First-principles data

## tetragonal MgPb4S3Se2 (I4mm, no. 107)
PBEsol results
wavenumber of the lowest-lying optical phonon at the Brillouin zone centre (negative if imaginary): 23.17 cm⁻¹

## orthorhombic SrPbBa2O4 (Cmmm, no. 65)
PBEsol results
formation energy: -2.24 eV per atom

## NiAs-type CuSn, biaxially strained by +2.4% in the (10-10) plane, cell otherwise fixed
PET-OMAD-S (machine-learned potential) results
wavenumber of the lowest-lying optical phonon at the Brillouin zone centre (negative if imaginary): 103.1 cm⁻¹

## rhombohedral PdRhBa2 (R3m, no. 160)
PBEsol results
remark: without LO-TO splitting
highest phonon wavenumber at q = 0 (without LO–TO splitting): 219 cm⁻¹

## tetragonal CoZn2MnSe4 (P-42m, no. 111), uniaxial strain ε = -0.75% along [001]
PBEsol+SOC results
average DOS within approximately ±0.2 eV of the Fermi level: 0.687 states/eV per atom
largest atomic spin magnetic moment: 3.992 Bohr magnetons
magnitude of the largest atomic orbital magnetic moment: 0.227 Bohr magnetons

## cubic Ba2As (Fm-3m, no. 225)
r2SCAN results
lattice parameter a: 7.845 Å
density ρ: 4.810 g/cm^3
mean nearest-neighbor separation: 3.397 Å

## orthorhombic K5H4I (Immm, no. 71)
r2SCAN results
formation energy: -0.53 eV per atom

## tetragonal SrNa2SiO4 (I-42m, no. 121)
PBEsol results
wavenumber of the lowest-lying optical phonon at the Brillouin zone centre (negative if imaginary): 75.01 cm⁻¹
mean high-frequency relative permittivity: 2.949
isotropically averaged refractive index n(λ → ∞): 1.717
optical birefringence (extraordinary minus ordinary): 0.060

## monoclinic Nb7Ta2 (C2/m, no. 12), -2% equibiaxial strain in (100)
PET-MAD-S 1.6 (machine-learned potential) results
mean atomic volume: 18.0 A^3/atom

## Mg3CdCu2 (P4/mmm)
r2SCAN results
electrical resistivity at 300 K: 4.8 μΩ-cm

## monoclinic Sn7C (Pm, no. 6)
r2SCAN results
wavenumber of the lowest-lying optical phonon at the Brillouin zone centre (negative if imaginary): 27.22 cm⁻¹

## Ta3Rh (Pm-3n)
PBEsol results
formation energy: -0.33 eV per atom

## orthorhombic AuSrSi (Pmma, no. 51)
PBEsol results
remark: doubtful
average DOS within approximately ±0.2 eV of the Fermi level: 0.353 states/eV per atom

## rhombohedral HgCd3S2Te2 (R3m, no. 160)
Stillinger-Weber (force field) results
remark: without LO-TO splitting
highest phonon wavenumber at q = 0 (without LO–TO splitting): 353 cm⁻¹

## monoclinic Pb2Tl2S3 (C2/m, no. 12), +2% equibiaxial strain in (001)
r2SCAN+rVV10 results
calculated electronic band gap: 0.67 eV

## CdB2GeO6 (R-3), on the lattice of MgB2GeO6
r2SCAN results
mean nearest-neighbor separation: 1.487 Å
average nearest-neighbor distance at the 6-coordinate Cd site: 2.204 Å

## rhombohedral AlIn4Sb5 (R3m, no. 160)
PET-OMat-S (machine-learned potential) results
wavenumber of the lowest-lying optical phonon at the Brillouin zone centre (negative if imaginary): 22.73 cm⁻¹

## tetragonal In4CuAu (I422, no. 97)
r2SCAN+rVV10 results
average DOS within approximately ±0.2 eV of the Fermi level: 0.356 states/eV per atom

## tetragonal AgSr2 (I4/mmm, no. 139)
WC results
mean Fermi velocity ⟨vF⟩: 3.984 10⁵ m/s

## tetragonal NaRb5SOTe (P4mm, no. 99)
LAK results
energy of mixing ΔE_mix (reference states: Rb5NaO2Te and Rb5NaS2Te, both in space group P4/mmm): 5.194 meV per atom

## monoclinic MgSe2 (C2/m, no. 12)
HSE06 results
remark: doubtful: it includes the strain energy of another functional's geometry
relative total energy (Pnnm phase taken as zero): 80.47 meV per atom

## tetragonal Bi2TmO4Br (P4/mmm, no. 123)
HISS results
remark: doubtful: the run may have ended in a false, metastable or unconverged electronic or spin state
largest atomic spin magnetic moment: 1.949 Bohr magnetons

## cubic GaPtCr4S8 (F-43m, no. 216)
PBEsol results
average DOS within approximately ±0.4 eV of the Fermi level: 0.452 states/eV per atom
spin polarization near the Fermi level: 54.34 %
largest atomic spin magnetic moment: 2.595 Bohr magnetons

## tetragonal Cu4RbS3 (P4/mmm, no. 123)
HSE06 results
remark: doubtful: the average over energy may be far from the value at the Fermi level itself, and can even change the other way
average DOS within approximately ±0.2 eV of the Fermi level: 0.362 states/eV per atom

## tetragonal AlCo2Pt (I-4m2, no. 119)
EAM (force field) results
mean atomic volume: 13.1 A^3/atom

## tetragonal Cu4Ni (I4/m, no. 87), -1.2% equibiaxial strain in (001)
HSE03 results
mean atomic volume: 11.5 A^3/atom

## tetragonal AlHg2CuSe4 (I-4, no. 82)
RPA@r2SCAN results
formation energy: -0.52 eV per atom

## epsilon-bismuth trioxide
MACE-MPA-0 (machine-learned potential) results
remark: doubtful: it relaxed to a cell whose proportions differ from the given one's by over 8%
mean atomic volume: 20.7 A^3/atom
experimental value: volume 17.62 Å³/atom (293 K, diffraction)

## tetragonal Fe2CaSi2N (I4/mmm, no. 139)
HSE06 results
calculated electronic band gap: 0.00 eV

## Sc2Te (P63/mmc)
PBEsol results
K0: 60 GPa

## tetragonal Ti2SiC (P4/mmm, no. 123), uniaxial strain ε = +0.5% along [100]
HSE06 results
average DOS within approximately ±0.2 eV of the Fermi level: 0.102 states/eV per atom
energy relative to the unstrained structure: 0.288 meV per atom
uniaxial stress (tension positive): 1.413 GPa

## monoclinic AlB3N3As (Pm, no. 6)
r2SCAN results
wavenumber of the lowest-lying optical phonon at the Brillouin zone centre (negative if imaginary): 120.1 cm⁻¹